Computed values

Mg2Cd4S3Se3 (Cm) was studied in MACE-MPA-0 (machine-learned potential), where its mean atomic volume equals 21 Å^3/atom.
Within r2SCAN-L, Sc6Sn2C (P-3m1, no. 164) is found to have an electronic DOS in a window of about ±0.2 eV centered on the Fermi energy of 1.271 states/eV per atom.
Within DFT (PBEsol), Hf5ZrO6 (P-6, no. 174) (shear strain of +1.5% between the [1-100] and [0001] directions) (remark: without LO-TO splitting) is found to have a highest Γ-point phonon frequency of 551 cm^-1.
ScSbS2 (P1, no. 1) was studied in r2SCAN meta-GGA, where its direction-averaged hole mass m_h (harmonic mean) equals 0.401 m_e.
HfAl5 (Cmmm, no. 65) was studied in TPSS, where its formation energy from the elements equals -0.2 eV/atom.
Within HSE12, Ag3Sb (Pmmn, no. 59) is found to have an electronic DOS in a window of about ±0.2 eV centered on the Fermi energy of 0.111 states/eV per atom.
Within r2SCAN meta-GGA, TaWCo4 (Cmmm, no. 65) (remark: doubtful: it relaxed to a cell whose proportions differ from the given one's by over 8%) is found to have a magnetization M of 1.0 Bohr magnetons per atom.
ordered Mg0.75Cd0.25O (Pmmm, no. 47) (uniaxial strain ∥ [100]: -0.75%) was studied in DFT (PBEsol) (remark: without LO-TO splitting), where its highest Γ-point phonon frequency equals 570 cm^-1.
In2BiSbSe4 (P2/m) was studied in DFT-LDA, where its bulk modulus K equals 49 GPa.
Experimentally, unstrained InN (P63mc) has a volume of 15.39 Å³/atom (diffraction). indium nitride (InN) (F-43m, no. 216) (under biaxial strain of +1.2% in the (001) plane) was studied in vdW-DF3-opt1, where its mean atomic volume equals 16 Å^3/atom.
InB3N4 (P-43m, no. 215) ((111) in-plane biaxial strain of +2%, no out-of-plane cell relaxation) was studied in HSE06 hybrid DFT, where its calculated E_g (direct) equals 4.516 eV.
Within DFT (PBEsol), ordered Al0.25In0.75N (P-43m, no. 215) (remark: without LO-TO splitting) is found to have a highest Γ-point phonon frequency of 631 cm^-1.
CsLi2BiBr6 (R-3, no. 148) (under biaxial strain of +1% in the (10-10) plane) was studied in r2SCAN+D4, where its lowest optical-branch frequency at the BZ center (negative for an imaginary mode) equals 30.04 cm^-1, its direction-averaged optical dielectric constant equals 3.037 and its directionally averaged long-wavelength refractive index equals 1.743.
Nb3Rh (Pm-3n) (+0.5% uniaxial strain along [110]) was studied in optPBE-vdW, where its electronic DOS in a window of about ±0.2 eV centered on the Fermi energy equals 0.812 states/eV per atom, its E(ε) − E(0) equals 0.177 meV per atom and its σ_uniaxial (tensile > 0) equals 0.943 GPa.
Within HSE06 hybrid DFT, VRu2Zn (P4/mmm) (at 4 GPa) is found to have a mean atomic volume of 13 Å^3/atom.
Within BEEF-vdW, AuCuIn2Te4 (I-4) is found to have an elastic modulus C44 of 20.98 GPa, a ν_H of 0.324, a polycrystalline longitudinal elastic wave velocity v_l of 3.075 km s⁻¹, a transverse acoustic velocity v_T in polycrystalline form of 1.568 km s⁻¹ and a θ_D from elastic constants of 161.9 K.
Within HSE12, TlHHfF6 (P1, no. 1) is found to have a mean atomic volume of 20 Å^3/atom.
Within r2SCAN meta-GGA, Ba3La4O9 (R-3, no. 148) is found to have a density of 5.792 g/cm3, an average nearest-neighbor distance ⟨d_NN⟩ of 2.430 Å, a lattice constant a of 6.382 Å, a unit-cell edge length c of 27.11 Å and an average of the 6 shortest interatomic distances from the La site of 2.440 Å.
AgCuCdPbSe4 (I-4) was studied in vdW-DF3-opt1 (remark: doubtful: it includes the strain energy of another functional's geometry), where its formation energy from the elements equals -0.2 eV/atom.
NaLiHgF6 (P312, no. 149) was studied in r2SCAN meta-GGA, where its mean atomic volume equals 13 Å^3/atom.
Dy2CuAu (Fm-3m, no. 225) (shear strain of +3% between the [110] and [001] directions) was studied in r2SCAN meta-GGA, where its electronic DOS in a window of about ±0.2 eV centered on the Fermi energy equals 1.703 states/eV per atom, its mean magnitude of the group velocity on the Fermi surface equals 1.991 10⁵ m/s, its spin polarisation in the vicinity of the Fermi level equals -69.32 %, its maximum site-projected spin moment equals 4.628 Bohr magnetons, its E(ε) − E(0) equals -238.3 meV per atom and its shearing stress (τ) equals 1.077 GPa.
Within DFT (PBEsol), LaHf3 (Cmmm, no. 65) is found to have a mean atomic volume of 24 Å^3/atom.
Within MACE-MPA-0 (machine-learned potential), BaTi2N3 (Immm, no. 71) is found to have a lowest optical-branch frequency at the BZ center (negative for an imaginary mode) of 103.0 cm^-1.
Within r2SCAN meta-GGA, cadmium germanium nitride (CdGeN2) (I-42d, no. 122) (remark: without LO-TO splitting) is found to have a highest Γ-point phonon frequency of 785 cm^-1.